SrOBr (C2/m) (at 1.5 GPa) was studied in rVV10, where its average volume per atom equals 23 Å3/atom.
SrCaSc2Sb2O2 (Pmm2) was studied in HSE, where its average volume per atom equals 24 Å3/atom.
delta-Ni2Al3 (P-3m1) was studied in DFT-LDA, where its average volume per atom equals 13 Å3/atom.
BaSbAs (Amm2, #38) (at 3 GPa) was studied in HSEsol, where its average volume per atom equals 29 Å3/atom.
Mo3S3Se2Te (Cm, #8) (+1.5% biaxial strain in the (001) plane) was studied in HSE06+D3(BJ), where its average volume per atom equals 19 Å3/atom.
Within GGA-PBEsol, Rh2PdAuNi4Ge4 (I4mm) is found to have an average volume per atom of 13 Å3/atom.
ZnGa2S4 (P-42m, #111) was studied in GGA-PBEsol, where its average volume per atom equals 20 Å3/atom.
Within AM05, CaSiTeO6 (P-6c2, #188) (+3% uniaxial strain along [0001]) is found to have an average volume per atom of 12 Å3/atom.
Within PET-OMat-S+D3(BJ) (machine-learned potential), Na2ThP2 (P-3m1, #164) (+3% uniaxial strain along [0001]) is found to have an average volume per atom of 24 Å3/atom.
Within r2SCAN+rVV10, Mg5STe4 (R3m, #160) is found to have an average volume per atom of 31 Å3/atom.
TiIrCoGe (I-4m2, #119) (-1% uniaxial strain along [001]) was studied in r²SCAN, where its average volume per atom equals 13 Å3/atom.
BiIn2ScTe6 (Cm) was studied in r2SCAN+D3(BJ), where its average volume per atom equals 32 Å3/atom.
Co3Al (Fm-3m, #225) was studied in PET-OMat-S (machine-learned potential), where its average volume per atom equals 11 Å3/atom.
Within SOGGA, fcc Pt (+1% biaxial strain in the (110) plane) is found to have an average volume per atom of 15 Å3/atom. In the lab, unstrained Pt (Fm-3m) shows a volume of 15.08 Å³/atom (diffraction).
CuAu-ordered GaAlAs2 (-0.75% biaxial strain in the (100) plane) was studied in optPBE-vdW, where its average volume per atom equals 24 Å3/atom.
Within r2SCAN+D3(BJ), LaPd4Zn (F-43m) is found to have an average volume per atom of 18 Å3/atom.
Within r²SCAN, Rb2PdAsP (P21/m) (+2.4% biaxial strain in the (001) plane) is found to have an average volume per atom of 30 Å3/atom.
Within MACE-MPA-0 (machine-learned potential), Mg2AgInS4 (I-42m, #121) is found to have an average volume per atom of 24 Å3/atom.
HfTiNbN3 (I4mm, #107) was studied in GGA-PBEsol, where its average volume per atom equals 11 Å3/atom.
MgSc3FeCo (I4/mmm, #139) was studied in HISS (remark: doubtful: the cells may be in different spin or electronic states, so their differences needn't come from the stated change), where its average volume per atom equals 18 Å3/atom.
CsKCu2Cd2S4 (Cmm2) was studied in HSE, where its average volume per atom equals 27 Å3/atom.
Within r2SCAN+D3(BJ)-ATM+SOC, FrAu2CuSe2 (C2/m, #12) (+1% uniaxial strain along [010]) is found to have an average volume per atom of 31 Å3/atom.
Within GGA-PBEsol, GaAl2N3 (P4/nmm, #129) (at 20 GPa) is found to have an average volume per atom of 8 Å3/atom.
Within PET-OMat-S (machine-learned potential), V3Au2 (I4/mmm, #139) is found to have an average volume per atom of 15 Å3/atom.
InGa2AlSb4 (Amm2, #38) was studied in GGA-PBEsol, where its average volume per atom equals 30 Å3/atom.
Within r²SCAN, Rh2Cu3 (R-3m, #166) (+1.5% biaxial strain in the (0001) plane) is found to have an average volume per atom of 13 Å3/atom.
RuCu2Al3 (P-3m1, #164) was studied in GGA-PBEsol, where its average volume per atom equals 13 Å3/atom.
cuprite (Cu2O) (+3% biaxial strain in the (110) plane) was studied in GGA-PBEsol, where its average volume per atom equals 13 Å3/atom. When unstrained Cu2O (Pn-3m) is measured, the volume is 12.97 Å³/atom (diffraction).
3R-WS2 (at 1.5 GPa) was studied in DFT-LDA, where its average volume per atom equals 17 Å3/atom. When WS2 (R3m) at ambient pressure is measured, the volume is 17.74 Å³/atom (diffraction).
GeC7 (P-43m) was studied in GGA-PBEsol, where its average volume per atom equals 7 Å3/atom.
In2Ga2STe3 (P3m1, #156) (+1.5% biaxial strain in the (0001) plane) was studied in rVV10, where its average volume per atom equals 33 Å3/atom.
orthorhombic Cu2GeSe3 was studied in DFT-LDA, where its average volume per atom equals 20 Å3/atom. In the lab, Cu2GeSe3 (Cc) shows a volume of 21.48 Å³/atom (293 K, diffraction).